First-principles data

A (110) film of Au4Si (about 8 Å thick, with Ag for the outermost Au) was studied in HISS+SOC, where its computed electronic band gap equals 0.0 eV.
antifluorite Li2Te (Fm-3m) was studied in DFT-HSE06, where its computed electronic band gap equals 3.2 eV.
Al2NiNb (#123) was studied in DFT-r2SCAN, where its computed electronic band gap equals 0.0 eV.
Within DFT (LDA), a sheet of Sb6S4Te5 (#8) (1 layer) is found to have a computed electronic band gap of 0.7 eV.
Within optB88-vdW, Ga4Ag3PdSrBa (#24) is found to have a computed electronic band gap of 0.0 eV.
InAuCo(11-20) surface (#156) (8.9 Å film) was studied in v2-sregTM, where its computed electronic band gap equals 0.0 eV.
Within GLLB-SC, a sheet of Ge2SSe (#26) (3 layers) is found to have a computed electronic band gap of 1.7 eV. As measured, bulk Ge2SSe (alloy, Pnma) has a band gap of 1.38 eV (polarised absorption and photoreflectance).
Sc2RhPd (Immm) was studied in DFT-r2SCAN, where its computed electronic band gap equals 0.0 eV.
NbTaTi2Se8 (#8) was studied in DFT (LDA), where its computed electronic band gap equals 0.0 eV.
Within DFT-HSE06, fluorite-type platinum dialuminide (#225) is found to have a computed electronic band gap of 0.0 eV. Experiment gives PtAl2 (Fm-3m) a band gap of 0 eV (a metal, no gap).
A sheet of SbP (antimony phosphide) (#2) (1 layer) was studied in r2SCAN+D3(BJ), where its computed electronic band gap equals 0.0 eV.
Within HISS, a (110) film of Zn2ZrMg (about 9 Å thick, with Li for the outermost Mg) is found to have a computed electronic band gap of 0.0 eV.